Computed values

r²SCAN predicts that Ba$_7$GaBi$_2$O$_2$ [I4/mmm] has a lattice parameter a of 5.349 angstrom, a unit cell dimension c of 29.51 angstrom, a calculated density of 5.825 g/cm^3, an average nearest-neighbor distance of 2.995 angstrom and a shortest interatomic contact of 2.675 angstrom. r²SCAN gives RuPdAs [F$\bar{4}$3m] a lattice parameter a of 5.745 angstrom, a calculated density of 9.891 g/cm^3, an average nearest-neighbor distance of 2.488 angstrom and a shortest interatomic contact of 2.488 angstrom. r²SCAN predicts that ScHfAg [Pnma] has a lattice parameter a of 6.391 angstrom, a unit-cell edge length b of 3.191 angstrom, a unit cell dimension c of 12.26 angstrom, a calculated density of 8.804 g/cm^3, an average nearest-neighbor distance of 2.986 angstrom and a shortest interatomic contact of 2.967 angstrom. r²SCAN predicts that Rb$_2$PdF$_3$Br [Amm2] has a lattice parameter a of 3.861 angstrom, a unit-cell edge length b of 10.30 angstrom, a unit cell dimension c of 7.949 angstrom, a calculated density of 4.354 g/cm^3, an average nearest-neighbor distance of 2.284 angstrom and a shortest interatomic contact of 1.975 angstrom. r²SCAN predicts that $\mathrm{Al_{V}}$ in alpha-V$_2$O$_5$ (substituted fraction x = 1/8) has a lattice parameter a of 3.524 angstrom, a unit-cell edge length b of 11.63 angstrom, a unit cell dimension c of 4.206 angstrom, an avg. dopant–NN distance (5 neighbors) of 1.865 angstrom and a change in cell volume per atom of -3.370 %. r²SCAN predicts that $\mathrm{I_{Te}}$ (site 2 of 3) in Sc$_3$SiTe$_2$ [C2/m] (substituted fraction x = 1/12) has a lattice parameter a of 7.019 angstrom, a unit-cell edge length b of 12.19 angstrom, a unit cell dimension c of 7.145 angstrom, an avg. dopant–NN distance (6 neighbors) of 3.111 angstrom and a change in cell volume per atom of 0.517 %. r²SCAN gives Te substituting for Bi (site 2 of 2) in LaY5Bi6 [C2/m] (1 in 18) a lattice parameter a of 7.805 angstrom, a unit-cell edge length b of 13.53 angstrom, a unit cell dimension c of 7.808 angstrom, an avg. dopant–NN distance (6 neighbors) of 3.224 angstrom and a change in cell volume per atom of -0.300 %. r²SCAN predicts that $\mathrm{Cd_{Al}}$ (site 1 of 2) in AgCu$_{15}$Al$_4$ [P4/mmm] (12.5% Cd substitution) has a lattice parameter a of 3.698 angstrom, a unit cell dimension c of 18.14 angstrom, an avg. dopant–NN distance (12 neighbors) of 2.641 angstrom and a change in cell volume per atom of 1.193 %. r²SCAN predicts that $\mathrm{C_{N}}$ (site 2 of 4) in Ga$_7$N$_4$P$_3$ [Cm] (substituted fraction x = 1/12) has a lattice parameter a of 5.973 angstrom, a unit-cell edge length b of 3.449 angstrom, a unit cell dimension c of 20.25 angstrom, an avg. dopant–NN distance (4 neighbors) of 2.013 angstrom and a change in cell volume per atom of -0.432 %. When ScTe (P63/mmc) is measured, a = 4.097, c = 13.602 Å (293 K, diffraction). r²SCAN predicts that ScTe [P6$_3$/mmc] has a lattice parameter a of 4.132 angstrom and a unit cell dimension c of 13.74 angstrom. r²SCAN gives Ba4PdAu [C2/c] a lattice parameter a of 9.456 angstrom, a unit-cell edge length b of 18.61 angstrom, a unit cell dimension c of 8.019 angstrom, a calculated density of 4.955 g/cm^3, an average nearest-neighbor distance of 3.167 angstrom and a conventional unit-cell parameter β of 125.9 deg. r²SCAN predicts that V5Mo3 [P4/mmm] has a lattice parameter a of 3.045 angstrom, a unit cell dimension c of 12.10 angstrom, a calculated density of 8.028 g/cm^3, an average nearest-neighbor distance of 2.624 angstrom and a shortest interatomic contact of 2.617 angstrom. r²SCAN gives La$_5$Zn$_3$ [P4/mmm] a lattice parameter a of 3.831 angstrom and a unit cell dimension c of 15.73 angstrom. r²SCAN gives N substituting for O (next to 3 Zr) in PbZrO3 [P21/c] (1 in 24) a lattice parameter a of 7.112 angstrom, a unit-cell edge length b of 5.580 angstrom, a unit cell dimension c of 7.696 angstrom, an avg. dopant–NN distance (3 neighbors) of 2.204 angstrom and a change in cell volume per atom of 0.625 %. r²SCAN+rVV10 predicts that $\mathrm{Y_{Bi}}$ in paraguanajuatite (Bi$_2$Se$_3$) (substituted fraction x = 1/14) has a lattice parameter a of 4.143 angstrom, a unit cell dimension c of 29.35 angstrom, an avg. dopant–NN distance (6 neighbors) of 2.882 angstrom and a change in cell volume per atom of 0.169 %. r²SCAN predicts that Hf substituting for Ga in rock-salt GaN [Fm-3m] (1 in 27) has a lattice parameter a of 4.247 angstrom, an avg. dopant–NN distance (6 neighbors) of 2.168 angstrom and a change in cell volume per atom of 2.125 %. GGA-PBEsol predicts that S substituting for O (site 7 of 9) in La4LuScO9 [Cm] (1 in 18) has a lattice parameter a of 19.03 angstrom, a unit-cell edge length b of 4.007 angstrom, a unit cell dimension c of 6.288 angstrom, an avg. dopant–NN distance (3 neighbors) of 2.509 angstrom and a change in cell volume per atom of 1.938 %. r²SCAN predicts that $\mathrm{Pt_{Pd}}$ (13-fold site) in Pd$_3$B [Pnma] (substituted fraction x = 1/24) has a lattice parameter a of 5.481 angstrom, a unit-cell edge length b of 7.655 angstrom, a unit cell dimension c of 4.856 angstrom, an avg. dopant–NN distance (2 neighbors) of 2.127 angstrom and a change in cell volume per atom of 0.198 %. r²SCAN gives TaIrCo$_6$ [P4/mmm] a lattice parameter a of 3.613 angstrom and a unit cell dimension c of 7.333 angstrom. Measurements on InCdBr3 (Pnma) find a = 9.447, b = 4.105 Å (on the paper's own axes). HSE06 predicts that InCdBr$_3$ [Pnma] has a lattice parameter a of 9.905 angstrom, a unit-cell edge length b of 4.151 angstrom and a unit cell dimension c of 15.71 angstrom. r²SCAN predicts that TiNbSi$_2$As$_2$ [P4mm] has a lattice parameter a of 3.481 angstrom and a unit cell dimension c of 7.886 angstrom. r²SCAN gives $\mathrm{N_{C}}$ (4-fold site) in GeSi$_3$C$_3$Sn [Amm2] (substituted fraction x = 1/12) a lattice parameter a of 3.258 angstrom, a unit-cell edge length b of 6.877 angstrom, a unit cell dimension c of 10.01 angstrom, an avg. dopant–NN distance (2 neighbors) of 1.696 angstrom and a change in cell volume per atom of 0.019 %. r²SCAN gives LaYFe$_2$CGe$_2$ [Cm] a lattice parameter a of 10.88 angstrom, a unit-cell edge length b of 4.031 angstrom and a unit cell dimension c of 7.012 angstrom. r²SCAN gives $\mathrm{Ta_{Nb}}$ in NbW$_6$Mo [Cmmm] (substituted fraction x = 1/4) a lattice parameter a of 6.356 angstrom, a unit-cell edge length b of 9.001 angstrom, a unit cell dimension c of 4.499 angstrom, an avg. dopant–NN distance (8 neighbors) of 2.761 angstrom and a change in cell volume per atom of 0.002 %.